Na9ScMo6O24 (R-3): theory against experiment

Volume
- expt.: 15.60 Å³/atom (295 K, diffraction)
- calculated, r²SCAN: 15.36 Å³/atom